According to HSE06 hybrid DFT, Sn_In (site 4 of 4) in monoclinic In4ScN5 (space group Cm, monoclinic) (1 in 12) has a calculated maximum gap around the Fermi energy of 1.237 eV and a calculated HOMO-LUMO energy gap ΔE_HL of 0.000 eV. According to DFT-LDA, trigonal Pb3SSeTe (space group P3m1, trigonal) has a calculated maximum gap around the Fermi energy of 0.398 eV and a calculated HOMO-LUMO energy gap ΔE_HL of 0.398 eV. At the HLE17 level, AgPS4 (space group P-1) shows a calculated maximum gap around the Fermi energy of 0.554 eV and a calculated HOMO-LUMO energy gap ΔE_HL of 0.554 eV. At the HSE06 hybrid DFT level, a neutral O interstitial in Al6P3AsSb2 (space group Pm) (24-atom cell) shows a calculated maximum gap around the Fermi energy of 1.411 eV and a calculated HOMO-LUMO energy gap ΔE_HL of 1.411 eV. According to RS-DDH, Hf substituting for Ba in Ba2LaTaO6 (space group R-3) (1 in 8) has a calculated maximum gap around the Fermi energy of 4.085 eV and a calculated HOMO-LUMO energy gap ΔE_HL of 1.628 eV. According to HSE06 hybrid DFT, N_O (next to 2 Bi and 1 In) in orthorhombic BiInO4 (space group Cmmm, orthorhombic) (1 in 16) (remark: doubtful: the cell isn't fully relaxed) has a calculated maximum gap around the Fermi energy of 0.760 eV, a calculated HOMO-LUMO energy gap ΔE_HL of 0.760 eV, a total spin moment per cell of 1 μB and a maximum local spin moment of 0.866 μB. According to WC, orthorhombic Ag2SrS2 (space group Fddd, orthorhombic) has a calculated maximum gap around the Fermi energy of 2.050 eV and a calculated HOMO-LUMO energy gap ΔE_HL of 2.050 eV. At the DSH level, Te substituting for S (next to 4 Cd) in BeCd4S5 (space group I-4) (1 in 15) shows a calculated maximum gap around the Fermi energy of 2.775 eV and a calculated HOMO-LUMO energy gap ΔE_HL of 2.775 eV. At the DD-RSH-CAM level, cubic Ca4LiB3N6 (space group Im-3m, cubic) shows a calculated maximum gap around the Fermi energy of 4.054 eV and a calculated HOMO-LUMO energy gap ΔE_HL of 4.054 eV. At the HSE06 hybrid DFT level, Cd_Ti in a sheet of TaZrTiSe6 (1 in 4) shows a calculated maximum gap around the Fermi energy of 0.628 eV and a calculated HOMO-LUMO energy gap ΔE_HL of 0.000 eV. At the HSE06 hybrid DFT level, Pb_In (site 2 of 6) in rhombohedral AlIn6P7 (space group R3m, rhombohedral) (1 in 18) shows a calculated maximum gap around the Fermi energy of 0.798 eV and a calculated HOMO-LUMO energy gap ΔE_HL of 0.000 eV. At the GW (G0W0 from r²SCAN) level, Se_Al in tetragonal Al2MgO4 (space group I4_1/amd, tetragonal) (1 in 8) shows a calculated maximum gap around the Fermi energy of 2.899 eV and a calculated HOMO-LUMO energy gap ΔE_HL of 2.899 eV. At the HSE06 hybrid DFT level, K_i^{×} in trigonal RuAgKF6 (space group P312, trigonal) (27-atom cell) (remark: doubtful) shows a calculated maximum gap around the Fermi energy of 1.543 eV. At the GGA-PBEsol level, rhombohedral BSiPN4 (space group R3, rhombohedral) shows a calculated maximum gap around the Fermi energy of 4.116 eV and a calculated HOMO-LUMO energy gap ΔE_HL of 4.116 eV. At the r2SCAN meta-GGA level, Sc substituting for Ag in delafossite AgInO2 (space group R-3m) (1 in 7) shows a calculated maximum gap around the Fermi energy of 0.740 eV and a calculated HOMO-LUMO energy gap ΔE_HL of 0.164 eV. Experiment gives undoped AgInO2 (α, delafossite, R-3m) a band gap of 1.92 eV. At the HSE06+D3(BJ) level, Be substituting for Ag in AgC4N3 (space group Ima2) (1 in 4) shows a calculated maximum gap around the Fermi energy of 2.811 eV, a calculated HOMO-LUMO energy gap ΔE_HL of 0.947 eV, a total spin moment per cell of 1 μB and a maximum local spin moment of 0.083 μB. At the DFT-LDA level, Bi_In^{×} in rhombohedral InBiF6 (space group R-3, rhombohedral) (32-atom cell) shows a calculated maximum gap around the Fermi energy of 3.650 eV and a calculated HOMO-LUMO energy gap ΔE_HL of 3.650 eV. At the HSE06 hybrid DFT level, tetragonal CdAg2GeS4 (space group I-42m, tetragonal) shows a calculated maximum gap around the Fermi energy of 1.651 eV and a calculated HOMO-LUMO energy gap ΔE_HL of 1.651 eV. When CdAg2GeS4 (Pna21) is measured, the band gap is 2.32 eV (UV/vis/NIR diffuse reflectance). At the BEEF-vdW level, a neutral Po interstitial in Pb2Bi2S3Po2 (space group P-3m1) (36-atom cell) shows a calculated maximum gap around the Fermi energy of 0.208 eV and a calculated HOMO-LUMO energy gap ΔE_HL of 0.000 eV. At the HSE06 hybrid DFT level, S_Se in B4 MgSe (2.78% S) shows a calculated maximum gap around the Fermi energy of 3.628 eV and a calculated HOMO-LUMO energy gap ΔE_HL of 3.628 eV. In experiments on undoped MgSe (zinc blende, F-43m), the band gap is 4.05 eV (300 K). According to r²SCAN+D3(BJ), Va_O^{×} in cubic Sn2Ca6O (space group Fm-3m, cubic) (36-atom cell) has a calculated maximum gap around the Fermi energy of 0.345 eV and a calculated HOMO-LUMO energy gap ΔE_HL of 0.345 eV. At the SOGGA level, Pb2AuI7 (space group P-1) (remark: doubtful) shows a calculated maximum gap around the Fermi energy of 0.992 eV. At the HSE06 hybrid DFT level, Sb substituting for Ge (next to 3 Ge and 1 Si) in SiGe (space group Cmc21) (1 in 18) shows a calculated maximum gap around the Fermi energy of 0.698 eV and a calculated HOMO-LUMO energy gap ΔE_HL of 0.000 eV. Experiment gives Si0.5Ge0.5 (alloy, amorphous) an optical gap of 1.43 eV (film, hydrogenated a-Si,Ge:H, about 50 at.% Ge, magnetron sputtered, Tauc plot). At the vdW-DF3-opt2 level, a neutral S vacancy (site 1 of 4) in Cd5ZnS4Se2 (space group P3m1) (36-atom cell) shows a calculated maximum gap around the Fermi energy of 0.683 eV and a calculated HOMO-LUMO energy gap ΔE_HL of 0.683 eV. According to TASK, C_N (site 4 of 5) in rhombohedral AlGaSc3N5 (space group R3m, rhombohedral) (1 in 20) has a calculated maximum gap around the Fermi energy of 1.370 eV and a calculated HOMO-LUMO energy gap ΔE_HL of 0.000 eV. At the TM level, orthorhombic Ga5InP4As2 (space group C222, orthorhombic) shows a calculated maximum gap around the Fermi energy of 1.207 eV and a calculated HOMO-LUMO energy gap ΔE_HL of 1.207 eV. According to B3LYP, Sb_Se (site 1 of 3) in wurtzite-stannite Cu2MgSiSe4 (1 in 16) (remark: doubtful) has a calculated maximum gap around the Fermi energy of 0.940 eV. At the MN12-SX level, cubic Sc4C3 (space group I-43d, cubic) shows a calculated maximum gap around the Fermi energy of 1.163 eV and a calculated HOMO-LUMO energy gap ΔE_HL of 1.163 eV. According to RS-DDH, Ag_Cu in monoclinic Ga2Cu2STe3 (space group C2, monoclinic) (1 in 8) has a calculated maximum gap around the Fermi energy of 1.131 eV and a calculated HOMO-LUMO energy gap ΔE_HL of 1.131 eV. At the HSE06 hybrid DFT level, Ga substituting for Mo in 2H-MoS2 (space group P63/mmc) (1 in 8) shows a calculated maximum gap around the Fermi energy of 0.680 eV and a calculated HOMO-LUMO energy gap ΔE_HL of 0.000 eV. According to HSE06 hybrid DFT, delafossite AgAlO2 (space group R-3m) has a calculated maximum gap around the Fermi energy of 2.865 eV and a calculated HOMO-LUMO energy gap ΔE_HL of 2.865 eV. Experiment gives it an optical gap of 3.6 eV (powder, diffuse reflectance). According to r²SCAN+rVV10, trigonal Mn2GeI6 (space group P-31m, trigonal) (remark: not the ground state) has a calculated maximum gap around the Fermi energy of 2.314 eV and a calculated HOMO-LUMO energy gap ΔE_HL of 2.314 eV.